First-principles data

Compound, Symmetry, Case, Method, Remark, Result, measured
CeSbTe, P4/nmm, -, DFT-PBEsol, -, density of states within about 0.2 eV of the Fermi level 3.368 states/eV per atom; spin polarisation near the Fermi level 85.96 %; largest spin moment on one atom 0.603 μB, -
BaF6Rh, R-3m, "oxygen replacing fluorine, 1 out of 18", DFT (r2SCAN), "doubtful: the cells may differ in a second way, such as a distortion that only some of them made, so their differences needn't come from the stated change", density of states within about 0.4 eV of the Fermi level 0.216 states/eV per atom; spin polarisation near the Fermi level -78.36 %, -
Al2GaInP4, Pmm2, "neutral aluminum self-interstitial, 64-atom supercell, referenced to the pure elements", hybrid DFT (HSE06), doubtful: it includes the strain energy of another functional's geometry, formation energy 3.26 eV, -
(010)-oriented C4Ge3Si surface, Cm, 6.5 Å thick film, mBEEF, -, computed band gap 0.00 eV, -
Ga2Ni4SrY2, C2/m, "neutral vacancy on the nickel sublattice (9-fold site), 27-atom supercell, referenced to the pure elements", DFT-PBEsol, -, formation energy 1.46 eV, -
AgCu3Pt6Ti2, Cm, -, rev-vdW-DF2, -, density of states within about 0.4 eV of the Fermi level 0.431 states/eV per atom, -
GeBiSbTe4, P21/m, -, r2SCANh, doubtful: it includes the strain energy of another functional's geometry, energy of mixing from GeBi2Te4 and GeSb2Te4 in the R-3m structure -0.847 meV/atom, -
(001)-oriented AgZr4 surface, I4/mmm, 10.6 Å thick film, DFT-PBEsol, -, density of states within about 0.2 eV of the Fermi level 1.125 states/eV per atom, -
anticotunnite Li2O, -, -, DD-r2SCANH, -, computed widest gap near the Fermi level 9.675 eV; computed gap between filled and empty levels 9.675 eV, Li2O (Fm-3m): optical gap 6.6 eV (optical absorption)
WOBr2I2, C2/m, "S substituting for Br, 16.7% S", optPBE-vdW, -, density of states within about 0.4 eV of the Fermi level 0.477 states/eV per atom, -
Mo2Zn, -, "slab cut parallel to the (10-10) plane, ~12 Å slab cut parallel to the {211} planes of the cubic parent structure", DFT-PBEsol, -, density of states within about 0.2 eV of the Fermi level 0.750 states/eV per atom, -
BGa4NP4, Cm, -, DFT-PBEsol, -, electron effective mass 0.32 m_e, -
(100)-oriented Al2Ni surface, C2/m, 12.8 Å thick film, MACE-MPA-0 (machine-learned potential), -, surface energy 1.05 J/m2, -
(001)-oriented AlGa2O6Sc surface, C2/c, 5.2 Å thick film, HISS, -, ionization potential 8.77 eV, -
Cu3Na3P2SSe7, P1, -, hybrid DFT (HSE06), doubtful: it includes the strain energy of another functional's geometry, energy of mixing from Na3Cu3P2S8 and Na3Cu3P2Se8 in the P1 structure 1.166 meV/atom, -
(001)-oriented AuSr2 surface, Pnnm, 9.0 Å thick film, DFT (r2SCAN), -, density of states within about 0.2 eV of the Fermi level 0.679 states/eV per atom, -
Hf3NZn3, Fd-3m, "strontium replacing hafnium, 1 out of 12", HISS, "doubtful: the average over energy may be far from the value at the Fermi level itself, and can even change the other way", density of states within about 0.4 eV of the Fermi level 0.432 states/eV per atom, -
Al3NiPtRh, I4/mmm, -, DFT (r2SCAN), -, density of states within about 0.4 eV of the Fermi level 0.365 states/eV per atom; shear modulus (Hill average) 85.42 GPa; Young's modulus (Hill average) 224.1 GPa; Poisson's ratio (Hill average) 0.312; longitudinal speed of sound in a polycrystal 5.816 km/s; transverse speed of sound in a polycrystal 3.040 km/s, -
ScInSe2, R3m, "(11-20) surface, 9.6 Å film", DFT (r2SCAN), -, surface energy 0.51 J/m2, -
Sc2Pt2In, P4/mbm, "(101) surface, 12.1 Å film", hybrid DFT (HSE06), -, computed band gap 0.00 eV, -
(010)-oriented Al2In3P3Sb2 surface, Cm, 8.4 Å thick film, HSEsol, -, computed smallest direct gap 1.882 eV, -
Bi2S2Se, Immm, -, DFT-PBEsol, doubtful, electron effective mass 0.16 m_e, -
(11-20)-oriented Cs2S3TeY2 surface, P3m1, 10.3 Å thick film, PET-OMAD-S (machine-learned potential), -, surface energy 0.49 J/m2, -
AgGdMg, P-62m, -, SevenNet-0 (machine-learned potential), not the ground state, bulk modulus 53 GPa, -
PbHg3Se4, Pmn21, -, DFT-PBEsol, -, formation energy -0.20 eV/atom, -
(100)-oriented CTi2 surface, Pnma, 9.9 Å thick film, DFT (r2SCAN), -, computed band gap 0.00 eV, -
Sc5AgSeS7, R3m, -, DFT (r2SCAN), -, volume 22.5 Å³/atom, -
AgBS2, R3c, -, mBEEF, doubtful: it includes the strain energy of another functional's geometry, formation energy -0.39 eV/atom, -
Mg2TeSO8, P-4m2, -, DFT-PBEsol, -, onset of strong absorption (10 per μm) 4.295 eV; reflectance at 589 nm 4.167 %; refractive index at 589 nm 1.513; extinction coefficient at 589 nm 0.000; refractive index at 193 nm 1.638; extinction coefficient at 193 nm 0.020, -
Cd3ZnS4, R3m, "In substituting for Zn, 1 in 4", hybrid DFT (HSE06), doubtful, substitution energy 1.37 eV, -
Ag3Te, Pm-3m, -, DFT-PBEsol, -, volume 19.1 Å³/atom, -
Ti2NiPtGe2, P-4m2, -, hybrid DFT (HSE06), -, bulk modulus 168 GPa, -